At the r²SCAN level, Zr4AlAsN2 (space group P-6m2) shows a V/N of 16 Å^3/atom.
At the PET-OMat-S (machine-learned potential) level, CoPt3Al4 (space group R3, no. 146) (external pressure of 4.5 GPa) shows a V/N of 14 Å^3/atom.
At the GGA-PBEsol level, InAu2AsSe4 (space group P1, no. 1) shows a V/N of 26 Å^3/atom.
According to HSEsol, TaNbCo6Al4 (space group I4/mmm) (-0.75% biaxial strain in the (001) plane) has a V/N of 12 Å^3/atom.
According to SCAN, rock-salt CdSe (external pressure of 1 GPa) has a V/N of 23 Å^3/atom. As measured, CdSe (P63mc) at ambient pressure has a volume of 28.05 Å³/atom (diffraction).
According to PBE0, Li2BaCaAs2 (space group P-3m1) has a V/N of 24 Å^3/atom.
According to PET-MAD-S 1.6 (machine-learned potential), BaHgAsH (space group P4/nmm) has a V/N of 23 Å^3/atom.
According to PET-OMAD-S (machine-learned potential), InAl3N2As2 (space group P3m1, no. 156) (biaxial ε∥ = -1%, (11-20) plane) has a V/N of 17 Å^3/atom.
At the LDA level, Hg2ZnSeTe2 (space group Imm2, no. 44) (uniaxial [100] strain of -1.2%) shows a V/N of 29 Å^3/atom.
At the GGA-PBEsol level, CdZn4Se4Te (space group R3m, no. 160) (biaxial ε∥ = -1.6%, (11-20) plane) shows a V/N of 24 Å^3/atom.
According to optB86b-vdW, Mg2AlSn (space group I4/mmm, no. 139) has a V/N of 21 Å^3/atom.
At the r²SCAN level, CdInAsS (space group R3m, no. 160) (uniaxial [0001] strain of +0.75%) shows a V/N of 27 Å^3/atom.